DFT results

SrCoCmSbO6 (Cm) was studied in r2SCAN+U, where its computed least direct gap equals 2.96 eV and its computed band gap with spin-orbit coupling equals 2.89 eV.
ZnCr2O7 (P21) was studied in HSE06, where its computed least direct gap equals 3.91 eV and its computed band gap with spin-orbit coupling equals 3.90 eV.
C3HO6Tb (Pnma) was studied in HSE06 (remark: 4f levels left out), where its computed least direct gap equals 5.04 eV.
Within HSE06, Ca2Br3Cl (P-3m1) is found to have a computed least direct gap of 5.95 eV and a computed band gap with spin-orbit coupling of 5.87 eV.
Na3Fe2SbO6 (C2/m) was studied in HSE06, where its computed least direct gap equals 2.29 eV and its computed band gap with spin-orbit coupling equals 2.24 eV.
Experiment gives AgF2 (alpha-AgF2, Pbca) a band gap of 2.2 eV (ceramic, spectroscopic ellipsometry). AgF2 (Pbcn) was studied in HSE06, where its computed least direct gap equals 2.61 eV.
Within HSE06, SrIn2Se4 (Fddd) is found to have a computed least direct gap of 2.55 eV and a computed band gap with spin-orbit coupling of 2.45 eV.
C16H28O2S2Si4 (P-1) was studied in HSE06, where its computed least direct gap equals 4.76 eV and its computed band gap with spin-orbit coupling equals 4.76 eV.